Simulation summary

compound; space group; system; theory; remark; result; observed
LaYCu2Ga2; P-3m1; on the lattice of LaYCu2Si2; r²SCAN+D3(BJ)+SOC; -; DOS near E_F (about ±0.2 eV) 0.810 states/eV per atom; -
Y2InS; R-3m; -; DFT-PBEsol; -; computed band gap 0.0 eV; -
PbSnSSe; P2/m; -0.8% biaxial strain in the (010) plane; DFT-HSE06; -; computed band gap 0.0 eV; -
dititanium nitride; P-3m1; on the lattice of Hf2N; MACE-MPA-0 (machine-learned potential); without LO-TO splitting; highest optical phonon frequency at Γ 396 cm⁻¹; -
In2GaAlP2As2; Cm; -; GFN1-xTB (tight binding); -; highest phonon frequency at q = 0 for the cell used in the calculation 416.4 cm⁻¹; -
RhCo2Al4; R-3m; -; optPBE-vdW; -; DOS near E_F (about ±0.2 eV) 0.635 states/eV per atom; -
In2AlGaSe4; P1; -; DFT-PBEsol; -; cell volume per atom 26 Å^3/atom; -
β-PtAl; -; -; MS1; -; cell volume per atom 14 Å^3/atom; -
CdZr2N; R3m; -; DFT-PBEsol; -; "elastic stiffness c13 81.51 GPa; elastic stiffness c33 209.9 GPa; elastic stiffness c44 55.98 GPa; orientationally averaged unscreened plasma frequency 3.794 eV; ħω_p,ab 4.054 eV; intraband plasma frequency ω_p (E ∥ c) 3.209 eV"; -
BaMgCu2; R-3m; -; PET-OMat-S (machine-learned potential); -; formation enthalpy -0.1 eV atom⁻¹; -
ordered HgS0.4Se0.6; R3m; -; DFT-HSE06; -; formation enthalpy -0.3 eV atom⁻¹; -
RbLaIn2Br6; R3; -; DFT-PBEsol; without LO-TO splitting; highest optical phonon frequency at Γ 153 cm⁻¹; -
Ti3Zn2Ga; P4/mmm; +1.5% biaxial strain in the (001) plane; DFT-r2SCAN; -; "lattice parameter a 2.856 Å; c lattice constant 11.31 Å; theoretical density 6.192 g/cm³; mean nearest-neighbour distance 2.760 Å; distance from titanium to the closest atom in its first coordination shell 2.750 Å; longest center-to-vertex distance in the Ti coordination polyhedron 2.856 Å"; -
famatinite-type In0.75Ga0.25As; -; -; DFT-PBEsol; -; cell volume per atom 27 Å^3/atom; -
Ni3AgN; Pm-3m; +3% biaxial strain in the (001) plane; DFT-r2SCAN; -; frequency of the lowest Γ-point optical mode (negative values denote imaginary frequencies) 135.2 cm⁻¹; -
B3AlN3As; Pm; -; SCAN; -; DOS near E_F (about ±0.4 eV) 0.135 states/eV per atom; -
Rb2NaRhI4Br2; C2/m; at 4 GPa; DFT-r2SCAN; -; "longest center-to-vertex distance in the Rb coordination polyhedron 3.808 Å; relative change in volume ΔV/V_0 -20.03 %"; -
CsBiF4; P4/mmm; -; DFT (LDA); -; "elastic stiffness c33 121.6 GPa; elastic stiffness c44 21.18 GPa; Voigt-Reuss-Hill Poisson ratio ν_VRH 0.330; polycrystalline longitudinal sound velocity 4.100 km s⁻¹; shear sound speed (polycrystalline) 2.065 km s⁻¹; elastic-constant Debye temperature T_D 264.0 K"; -
ordered AlAs0.4Sb0.6; R-3m; -2% biaxial strain in the (11-20) plane; DFT-PBEsol; -; "DOS near E_F (about ±0.2 eV) 0.411 states/eV per atom; ⟨σ_∥⟩ (tension positive) -2.317 GPa"; -
Au3Cu5; Cmmm; +1.2% biaxial strain in the (001) plane; MACE-MPA-0 (machine-learned potential); without LO-TO splitting; highest optical phonon frequency at Γ 190 cm⁻¹; -
NaSbSe2; R-3m; -; DFT-PBEsol; doubtful; "direction-averaged lattice contribution to the thermal conductivity at room temperature 1.510 W/(m K); basal-plane (⊥ c) lattice thermal conductivity at room temperature 1.724 W/(m K)"; -
BaCu4As2; Cmmm; at 5 GPa; DFT-HSE06; -; computed band gap 0.0 eV; -
VPd2Ag; P4/mmm; -; DFT-PBEsol; -; "frequency of the lowest Γ-point optical mode (negative values denote imaginary frequencies) 98.39 cm⁻¹; basal-plane resistivity due to electron-phonon scattering at room temperature 18.79 micro-ohm cm; phonon-limited resistivity along the c axis at room temperature 25.52 micro-ohm cm; electron mean free path (EMFP) at room temperature 5.582 nm"; -
CoAg3C6As6; P-31m; -; DFT-r2SCAN; -; formation enthalpy 1.3 eV atom⁻¹; -
Pb2MgSn2S5; R-3m; -; r²SCAN+SOC; -; formation enthalpy -0.7 eV atom⁻¹; -
Nb2B3; Imm2; -; DFT-HSE06; -; DOS near E_F (about ±0.2 eV) 0.408 states/eV per atom; -
Zn4Sn3GeN8; P1; at 10 GPa; DFT-PBEsol; -; frequency of the lowest Γ-point optical mode (negative values denote imaginary frequencies) 95.73 cm⁻¹; -
NaLuTe2; R-3m; -; DFT (LDA); -; formation enthalpy -1.2 eV atom⁻¹; -
AcCuOTe; P4/nmm; +1% biaxial strain in the (001) plane; MACE-MPA-0 (machine-learned potential); -; cell volume per atom 22 Å^3/atom; -
MnAlF5; Immm; +2.4% biaxial strain in the (100) plane; PBEsol+DMFT; -; "maximum dynamically screened moment of a d shell in the paramagnetic state 4.934 μ_B; max. d-shell μ_inst 4.940 μ_B"; -
CsF2; I4/mmm; -; AM05; -; "DOS near E_F (about ±0.2 eV) 0.590 states/eV per atom; mean carrier speed at the Fermi energy 3.959 10⁵ m/s"; -
YCo4Ga; F-43m; -; DFT-PBEsol; -; magnetic moment 0.7 μB/atom; YCo4Ga (alloy, P6/mmm): saturation moment per atom = 0.7167 μB (4 K, magnetisation to 9 T)